Task: estimate the DFT-LDA result for IrCo$_{2}$ (#164) (remark: not the ground state).
Answer: net magnetic moment 0.93 μB per atom

Q: What does HSE06@PBE give for Li3N (P6/mmm) (+1% biaxial strain in the (0001) plane)?
A: The calculated smallest direct gap is 2.285 eV.

Task: estimate the PBE+D3(BJ) result for ordered W$_{0.5}$Mo$_{0.5}$S$_{2}$ (#6).
Answer: volume 17.6 Å³ per atom

Q: What does vdW-DF2 give for 2H-CuInO$_{2}$ (#194) (remark: doubtful)?
A: The elastic constant C44 is 17.67 GPa, the Poisson's ratio (Hill average) is 0.349, the longitudinal speed of sound in a polycrystal is 5.047 km/s, the transverse speed of sound in a polycrystal is 2.428 km/s and the elastic Debye temperature is 326.6 K.

Task: estimate the PET-OMat-S (machine-learned potential) result for RuPdCo2Ge4 (Pm).
Answer: lowest optical phonon at the zone centre (negative if imaginary) 93.20 cm⁻¹

Q: What does DFT (PBEsol) give for ordered W$_{3}$Ga$_{0.5}$Al$_{0.5}$ (#200) (+2.4% uniaxial deformation along [110], cell otherwise fixed)?
A: The mean distance to the nearest neighbour is 2.565 Å, the shortest distance from Ga to its first shell of neighbours is 2.778 Å and the longest distance from Ga to its first shell of neighbours is 2.826 Å.

In the lab, PbSe (Fm-3m) shows a = 6.12 Å (cubic, 298 K) and a density of 8.1 g/cm³ (clausthalite, cubic, single crystal).
Task: estimate the DFT (PBEsol) result for B1 PbSe.
Answer: lattice constant a 6.104 Å, density 8.356 g/cm³ and mean distance to the nearest neighbour 3.052 Å

Q: What does DFT (PBEsol) give for TiTaNbCo$_{9}$ (#99) (biaxial ε$_{∥}$ = +0.8%, (001) plane)?
A: The calculated band gap is 0.00 eV.

Q: What does r2SCAN meta-GGA give for MgFe$_{3}$Se$_{4}$ (#115) ((110)-layered antiferromagnetic order)?
A: The net magnetic moment is 0.00 μB per atom.

Task: estimate the optB88-vdW result for CdI2-type PtSe$_{2}$ (+1.5% equibiaxial strain in (0001), other strain components zero) (remark: doubtful: it relaxed to a cell whose proportions differ from the given one's by over 8%).
Answer: density of states within about 0.2 eV of the Fermi level 0.186 states/eV per atom, energy relative to the unstrained cell 6.356 meV/atom and mean in-plane stress, positive in tension 3.014 GPa

Q: What does DFT (PBEsol) give for CoAg (#43)?
A: The density of states within about 0.4 eV of the Fermi level is 1.099 states/eV per atom, the spin polarisation near the Fermi level is -69.78 % and the largest spin moment on one atom is 1.772 μB.

Experimentally, unstrained Fe2O3 (R-3c) has a volume of 10.09 Å³/atom (diffraction).
Q: What does r2SCAN meta-GGA give for alpha-Fe$_{2}$O$_{3}$ (#167) (biaxial ε$_{∥}$ = +1.5%, (0001) plane)?
A: The volume is 10.2 Å³ per atom.

Q: What does MACE-MPA-0 (machine-learned potential) give for Na$_{3}$TaO$_{8}$ (#121) (remark: doubtful: it relaxed to a cell whose proportions differ from the given one's by over 8%)?
A: The elastic constant C11 is 91.66 GPa, the elastic constant C12 is 40.93 GPa, the elastic constant C13 is 22.03 GPa, the elastic constant C33 is 42.57 GPa and the elastic constant C44 is 12.21 GPa.

Task: estimate the WC result for CsCl-type CoSi (#221) (remark: doubtful).
Answer: mean Fermi velocity 2.499 10⁵ m/s

Measurements on unstrained Ag3Sn (Pmmn) find a band gap of 0 eV (a metal, no gap).
Q: What does DFT-LDA give for ε-Ag$_{3}$Sn (-0.8% [001] uniaxial strain)?
A: The calculated band gap is 0.00 eV.

Task: estimate the r2SCAN meta-GGA result for Tl$_{3}$AsSe$_{2}$S (#8) (+1.6% [001] uniaxial strain).
Answer: lowest optical phonon at the zone centre (negative if imaginary) 18.38 cm⁻¹